With PBEsol, we obtain for Ni substituting for Co in Fe5Co (P4/mmm) (1 in 4) a lattice parameter a of 2.797 Å, a c of 8.452 Å, a ⟨dNN⟩ (dopant site, 8-fold coordination) of 2.436 Å and a per-atom volume change ΔV/V0 of 0.260 %.

Calculations on substitutional lithium on the tin site in hexagonal Ni₃Sn (1 in 6) with r2SCAN yield a lattice parameter a of 5.215 Å, a c of 4.167 Å, a ⟨dNN⟩ (dopant site, 12-fold coordination) of 2.575 Å and a per-atom volume change ΔV/V0 of -2.118 %.

Calculations on Bi₂Ge₃O₉ (P6₃/m) with r²SCAN+rVV10 yield a lattice parameter a of 6.953 Å and a c of 9.804 Å. When Bi2Ge3O9 (P63/m) is measured, a = 7.006, c = 9.786 Å (diffraction).

Calculations on Ta₂NbMoCo₁₂ (C2) with PBEsol yield a lattice parameter a of 9.615 Å, a unit-cell edge length b of 8.808 Å and a c of 5.085 Å.

Calculations on HfPt₆Ag (P4/mmm) with r2SCAN yield a lattice parameter a of 3.987 Å and a c of 7.981 Å.

With r2SCAN, we obtain for Heusler VNi₂Ga a lattice parameter a of 5.744 Å, a crystallographic density Dx of 8.344 g/cm^3, an average nearest-neighbor distance ⟨dNN⟩ of 2.487 Å and a V–neighbour distance averaged over the 8 closest atoms of 2.487 Å. Measurements on it find a = 5.806 Å (diffraction).

With r2SCAN, we obtain for Pd₄S (tetrapalladium sulfide) (P4̄2₁c) a lattice parameter a of 5.150 Å, a c of 5.616 Å, a crystallographic density Dx of 10.21 g/cm^3, an average nearest-neighbor distance ⟨dNN⟩ of 2.345 Å and a S–neighbour distance averaged over the 8 closest atoms of 2.415 Å. As measured, it has a = 5.115, c = 5.59 Å (tetragonal, Pd4Se type) and a density of 10.27 g/cm³ (single crystal, 298 K).

Calculations on WTiMo₂Se₈ (Imm2) with r²SCAN+rVV10 yield a lattice parameter a of 3.332 Å, a unit-cell edge length b of 25.92 Å and a c of 5.821 Å.